InGaZnO<sub>4</sub> (amorphous, low density, 5.53 g/cm³), O atom (of those within 4 Å) whose 1s level changes most at an O vacancy (charge 0) by HSE06 on r2SCAN geometries (remark: such values missed their lab check; a learned potential made the glass; some sites may ionize in a larger cell; some sites include a lasting rearrangement of the glass) -> absolute value of C_Q(¹⁷O), averaged over 31 sites 4.55 MHz, minimum magnitude of the ¹⁷O quadrupolar coupling constant C_Q over 31 sites 2.16 MHz, maximum absolute nuclear quadrupole coupling constant C_Q of oxygen-17 among 31 sites 6.45 MHz, ¹⁷O C_Q magnitude std. dev. (1σ, 31 sites) 0.99 MHz, absolute value of C_Q(¹⁷O), averaged over the 5 sites with 2 Ga + 1 Zn coordination 5.18 MHz, absolute value of C_Q(¹⁷O), averaged over the 4 sites with 2 In + 1 Ga coordination 4.88 MHz
LuGa<sub>3</sub> [Pm-3m, #221] by RPBE (remark: not checked against measurements) -> λ<sub>e</sub>-ph 0.640, electron–phonon transport coupling parameter 0.637, logarithmically averaged phonon energy ħω_log 11.5 meV [expt.: electron–phonon coupling constant 0.55 (cubic AuCu3-type, single crystal, by McMillan's formula, specific heat with McMillan inversion)]